{"compound": "Pd4Zn", "space_group": "No. 166", "system": "(01-12) surface plane", "method": "r2SCAN", "specific surface energy [J/m²]": 1.54}
{"compound": "B6P", "space_group": "R-3m", "method": "r2SCAN+rVV10", "elongation of the Wulff shape": 1.098, "flatness of the equilibrium crystal shape": 1, "surface energy weighted by Wulff facet area fractions [J/m²]": 2.93, "energy of formation of a 5 nm nanocrystal [eV per atom]": -0.116}
{"compound": "Sc4Ir3Zn", "space_group": "No. 139", "system": "(100) surface plane", "method": "r2SCAN", "specific surface energy [J/m²]": 1.69}
{"compound": "CaNiC", "space_group": "No. 131", "method": "r2SCAN", "crystallographic density D_x [g/cc]": 3.89, "energy of cohesion [eV per atom]": 4.83}
{"compound": "TaSi15B8P8", "space_group": "C2", "system": "(201) surface", "method": "r2SCAN", "remark": "may be polar", "specific surface energy [J/m²]": 1.70}
{"compound": "LaAsO3", "space_group": "No. 11", "method": "G0W0 with the Bethe-Salpeter equation (from r2SCAN)", "calculated optical band gap (G0W0-BSE) [eV]": 4.50, "energy of the lowest-lying direct excitonic state at the G₀W₀+BSE level [eV]": 4.51, "calculated exciton binding energy included in the optical gap [eV]": 0.38}
{"compound": "BaSi2", "space_group": "I41/amd", "method": "r2SCAN", "mean atomic volume [Å3/atom]": 25.9, "experiment": "BaSi2 (P-3m1): volume = 25.20 Å³/atom (diffraction)"}
{"compound": "epsilon-CoSi", "method": "r2SCAN", "crystallographic density D_x [g/cc]": 6.87, "formation energy ΔE_cp relative to the most competing phases [meV atom⁻¹]": -104, "energy of cohesion [eV per atom]": 5.16, "Fermi-level density of states [per eV per atom]": 0.14, "experiment": "density = 6.58 g/cm³"}
{"compound": "Mg2Ni4Ga3", "space_group": "No. 64", "method": "r2SCAN", "crystallographic density D_x [g/cc]": 6.57, "formation energy ΔE_cp relative to the most competing phases [meV atom⁻¹]": 64, "energy of cohesion [eV per atom]": 3.69, "Fermi-level density of states [per eV per atom]": 0.46}
{"compound": "MgHg2Se3", "space_group": "Imm2", "system": "interstitial F", "method": "r2SCAN+rVV10", "remark": "may include the filling of a band", "E_b of one added F atom [eV]": 2.72}
{"compound": "Fe7Ni3", "space_group": "No. 123", "method": "r2SCAN", "formation enthalpy [eV per atom]": -0.04}
{"compound": "Mg2ZnTe3", "space_group": "No. 9", "system": "Va_Mg^×, Mg-rich", "method": "r2SCAN+rVV10", "E_form [eV]": 4.09}
{"compound": "Sc2V3O8", "space_group": "No. 12", "method": "r2SCAN", "elongation of the Wulff shape": 1.09, "flatness of the equilibrium crystal shape": 1.02, "area fraction of the dominant facet family in the Wulff shape [%]": 32, "surface energy weighted by Wulff facet area fractions [J/m²]": 1.28, "energy of formation of a 5 nm nanocrystal [eV per atom]": -3.008, "Wulff shape sphericity Ψ": 0.924}
{"compound": "Ra2Ru3O8", "space_group": "No. 12", "system": "Va_O^×, O-rich", "method": "r2SCAN", "E_form [eV]": 3.30}
{"compound": "ZnBe2Te3", "space_group": "Cc", "method": "HSE06", "calculated bandgap energy [eV]": 2.75}
{"compound": "Mg2NiO3", "space_group": "C2/m", "method": "r2SCAN", "formation enthalpy [eV per atom]": -2.37}